Benchmark for TlSe-type TlInTe2

Lattice constant c
- calculated, PBEsol: 7.134 Å
- calculated, LDA: 7.021 Å
- expt.: 7.181 Å
- expt.: 7.186 Å (diffraction)
- expt.: 7.189 Å (tetragonal TlSe-type (B37), powder, X-ray diffraction)